Task: estimate the derived from HSE06, and from an estimate of Ce³⁺'s light (PBEsol ΔSCF and a learned potential's force constants, scaled to measurement) result for Ca2P2Se6 in P21/c.
Answer: bandgap Eg minus estimated Ce³⁺ emission energy Eem 0.73 eV